As measured, TiS2 (P-3m1) has a density of 3.27 g/cm³ (C6). Within vdW-DF-cx, 1T-titanium disulfide (space group P-3m1) is found to have a ρ of 3.38 g cm⁻³ and a DOS(E_F) of 0.17 per eV per atom.

YbCo2Ge2 (space group I4/mmm) was studied in r2SCAN, where its heat of formation equals -0.47 eV/atom.

Within PBE, BaAgGe (space group Immm) is found to have a ρ of 5.96 g cm⁻³, an energy of cohesion of 3.14 eV/atom and a DOS(E_F) of 0.72 per eV per atom.

Ba2IrGa (space group P-3m1) was studied in r2SCAN, where its atomic volume equals 31.7 Å3/atom.

WSe3Cl (space group P-1) was studied in r²SCAN+rVV10, where its heat of formation equals -0.41 eV/atom.

Within HSE06, CaSiAs2 (space group I-42d) is found to have a computed band-gap energy of 1.54 eV.

Within r2SCAN, Nb5Sn3Ge (space group P6_3/mcm) is found to have an atomic volume of 18.7 Å3/atom.

Within r²SCAN, GaAs–GaP alloy (10% GaP) doped with Be to 10^15.4 cm⁻³ and grown at 800 °C at anion share 0.55 is found to have a log₁₀ of the hole density in cm⁻³ of 15.40 and a dopant chemical potential relative to saturation of -1.71 eV.

Experimentally, MoS2 (R3m) has a density of 5.0098 g/cm³ (3R, single crystal). Experimentally, MoS2 (molybdenite-2H, P63/mmc) has a cohesive energy of 1488.1 kJ/mol, or 5.1411 eV per atom (298 K, enthalpy of atomisation from thermochemical data). rhombohedral molybdenum disulfide was studied in r²SCAN+rVV10, where its ρ equals 4.91 g cm⁻³, its signed distance to the hull of all other phases (positive above) equals -259 meV atom⁻¹ and its energy of cohesion equals 5.04 eV/atom.

lead zirconate (space group Ima2) was studied in HSE06, where its computed direct gap E_g^dir equals 3.88 eV.

Rb2BaZnF6 (space group P2_1) was studied in r2SCAN, where its atomic volume equals 18.1 Å3/atom.

Rb2CF6 (space group P-42_1m) was studied in r2SCAN, where its atomic volume equals 17.4 Å3/atom.

Within r2SCAN, Ba2CuO2I (space group Pmmn) is found to have a ρ of 4.59 g cm⁻³, a signed distance to the hull of all other phases (positive above) of 20 meV atom⁻¹ and an energy of cohesion of 4.62 eV/atom.

Within the study of a defect in HSE06 (on r²SCAN+rVV10's structures), hydrogen at an interstitial site (H_i) in PbHfSe3 (space group Pnma) is found to have a depth of the defect donor level from the conduction band edge (HSE06 hybrid functional) of 0.45 eV, a HSE06 acceptor ionisation energy of the defect, measured from the top of the valence band of 1.12 eV and a deepest defect transition level measured from the nearer of the VBM and CBM (HSE06) of 0.45 eV.

Within r2SCAN, Pr2Ni2In (space group P4/mbm) (remark: 4f moments left out) is found to have a magnetic moment of 0.00 μB per atom.

The (1 0 0) surface of Ho3Ir (space group Pnma) was studied in r2SCAN, where its WF equals 2.77 eV.

Experimentally, CsCu3O2 (P-3m1) has a volume of 21.65 Å³/atom (diffraction). Within r²SCAN+rVV10, CsCu3O2 (space group P-3m1) is found to have an atomic volume of 20.1 Å3/atom.

MgPt3B (space group P4mm) was studied in r2SCAN, where its heat of formation equals -0.54 eV/atom.

LuInSe2 (space group R-3m) was studied in r²SCAN+rVV10, where its atomic volume equals 26.9 Å3/atom.

Within r2SCAN, La2TeS2 (space group Pnma) is found to have a magnetic moment of 0.00 μB per atom.

Cs2TaVO6 (space group P21) was studied in r2SCAN, where its heat of formation equals -2.71 eV/atom.

Within r2SCAN, CaAl2ThO6 (space group R32) is found to have a magnetic moment of 0.00 μB per atom.

Within r2SCAN, Cu3SBr (space group Fmm2) is found to have a magnetic moment of 0.00 μB per atom.

Cu3NbTe2S2 (space group Cmm2) was studied in r²SCAN+rVV10, where its computed band-gap energy equals 1.14 eV.

Hydrogen at an interstitial site (H_i) in VIrGe (space group Pnma) was studied in r2SCAN, where its binding energy E_b of one inserted H atom equals -0.33 eV, its effective volume of one added hydrogen atom equals 2.6 Å^3 and its total magnetic moment of the cell with one extra H atom relative to the pristine cell equals 0.04 μ_B.

delafossite AgScO2 was studied in HSE06, where its atomic volume equals 13.8 Å3/atom.

Within PBEsol, Ge: germanium with 2 C and 1 P added, and 4 Ge removed, in charge state +1, structure 8beb83 is found to have a ΔE vs. initial structure of -0.10 eV.

The (3 3 1) surface of Ba2Rh (space group Fm-3m) was studied in PBE, where its γ_surf equals 0.36 J m⁻².

ordered Sr0.5Ca0.5HgO2 (space group R-3m) was studied in r2SCAN, where its ρ equals 6.58 g cm⁻³, its signed distance to the hull of all other phases (positive above) equals 14 meV atom⁻¹ and its energy of cohesion equals 3.89 eV/atom.

Within r2SCAN, Ba3Y4O9 (space group R3) is found to have a shear modulus μ of 50 GPa and a Young's modulus E of 129 GPa.

ZnTe grown at 800 °C (anion share 0.85) with Cu at a doping level of 10^17.55 cm⁻³ was studied in HSE (33% exact exchange) defect energies in mass action, where its log₁₀ of the hole density in cm⁻³ equals 17.35, its base-10 logarithm of the compensating charge per cubic centimeter equals 12.04, its log₁₀(solubility/cm⁻³) equals 20.74 and its dopant chemical potential relative to saturation equals -1.05 eV.

Within PBE, the (1 1 2) surface of ThNi2Si2 (space group I4/mmm) (treated as non-magnetic) is found to have a γ_surf of 1.66 J m⁻².